We ran r2SCANh on Ga$_{3}$SiCN$_{3}$ (Pm) and found that its atomic volume is 10.9 Å^3/atom. When TaW (Fd-3m) is calculated with r2SCAN, the atomic volume is 16.8 Å^3/atom. When BaBiO2Cl (Cmcm) is calculated with r2SCAN+rVV10, the atomic volume is 21.6 Å^3/atom. We ran r2SCAN+rVV10 on the zirconium selenide ZrSe$_{5}$ (Cmcm) and found that its atomic volume is 26.3 Å^3/atom. When Rb2US4 (I4/mmm, No. 139) is calculated with r2SCAN+rVV10, the atomic volume is 31.0 Å^3/atom. When the holmium neptunium oxide Ho$_{6}$NpO$_{12}$ (R$\bar{3}$) is calculated with r2SCAN, the atomic volume is 13.7 Å^3/atom. When Ba7SrW8O32 (I-4) is calculated with B3LYP, the atomic volume is 17.2 Å^3/atom. When Cs2CuNbS4 (Fddd) is calculated with r2SCAN, the atomic volume is 31.4 Å^3/atom. Measurements on La3SiBr3 (I4132) find a volume of 32.08 Å³/atom (diffraction). When La$_{3}$SiBr$_{3}$ (Pm$\bar{3}$m) is calculated with r2SCAN+rVV10, the atomic volume is 32.2 Å^3/atom. When intermetallic FeZn$_{2}$ (Cmcm) is calculated with r2SCAN, the atomic volume is 13.1 Å^3/atom. In experiments on Ba(SCN)Cl (P21/m), the volume is 23.32 Å³/atom (diffraction). We ran r2SCAN on Ba(SCN)Cl (P2$_{1}$/m) and found that its atomic volume is 23.6 Å^3/atom. We ran r2SCAN on Cs2Zr3Te6 (C2/m) and found that its atomic volume is 37.1 Å^3/atom. Measurements on Bi(TeO3)I (P4/nmm) find a volume of 19.68 Å³/atom (293 K, diffraction). We ran HSE06+D3 on Bi(TeO$_{3}$)I (P2$_{1}$/c) and found that its atomic volume is 20.1 Å^3/atom. We ran HSE06 on the scandium zirconium oxide Sc$_{2}$ZrO$_{5}$ (Pnma) and found that its atomic volume is 12.2 Å^3/atom. We ran r2SCAN on intermetallic LaCuIn (P$\bar{6}$2m) and found that its atomic volume is 23.5 Å^3/atom. When Mg$_{8}$Ga$_{16}$OTe$_{15}$Se$_{16}$ (P1) is calculated with HSEsol, the atomic volume is 27.4 Å^3/atom. Measurements on CaMoO4 (I41/a) find a volume of 12.98 Å³/atom (diffraction). When CaMoO$_{4}$ (calcium molybdenum oxide) (I4$_{1}$/amd) is calculated with r2SCAN, the atomic volume is 14.9 Å^3/atom. We ran r2SCAN on intermetallic Ag$_{4}$Cd$_{3}$Al (P4/mmm) and found that its atomic volume is 18.1 Å^3/atom. We ran r2SCAN+rVV10 on CaMgTe$_{2}$O$_{8}$ (P2/c) and found that its atomic volume is 12.5 Å^3/atom. When the cesium bismuth antimonide Cs$_{2}$BiSb$_{2}$ (Fmmm) is calculated with r2SCANh, the atomic volume is 50.5 Å^3/atom. We ran r2SCAN on intermetallic Co$_{3}$Pt$_{4}$ (I4/mmm) and found that its atomic volume is 13.5 Å^3/atom. We ran r2SCAN+rVV10 on CdSnSbAs (Cc) and found that its atomic volume is 31.1 Å^3/atom. We ran r2SCAN on Ba3Dy2O6 (I4/mmm) and found that its atomic volume is 18.6 Å^3/atom. Experimentally, VO(SO4) (Pnma) has a volume of 11.72 Å³/atom (diffraction). When VO(SO$_{4}$) (oxovanadium(IV) sulfate) (P4/nmm) is calculated with HSE06, the atomic volume is 12.1 Å^3/atom. We ran r2SCAN on YZr3N (Pm-3m) and found that its atomic volume is 20.0 Å^3/atom. When intermetallic Tm$_{6}$Cu$_{2}$Al (Immm) is calculated with r2SCAN+rVV10, the atomic volume is 23.9 Å^3/atom. We ran revTPSS on the iridium silicide IrSi$_{64}$ (R$\bar{3}$m) and found that its atomic volume is 19.9 Å^3/atom. When Mn2V3O8 (Pca21) is calculated with r2SCAN+U, the atomic volume is 11.1 Å^3/atom. As measured, AgGaO2 (Pna21) has a volume of 13.59 Å³/atom (293 K, diffraction). We ran r2SCAN on AgGaO$_{2}$ (silver gallate) (Pna2$_{1}$) and found that its atomic volume is 13.6 Å^3/atom. We ran r2SCAN on Hf$_{16}$Mo$_{16}$C$_{32}$O (R3m) (spin-restricted) and found that its atomic volume is 11.4 Å^3/atom. When the copper aluminum rhodium oxide Cu$_{8}$Al$_{7}$RhO$_{16}$ (R$\bar{3}$m) is calculated with B3LYP, the atomic volume is 10.4 Å^3/atom. When the calcium iridium oxide Ca$_{4}$Ir$_{3}$O$_{10}$ (P2$_{1}$/c) is calculated with r2SCAN, the atomic volume is 12.5 Å^3/atom.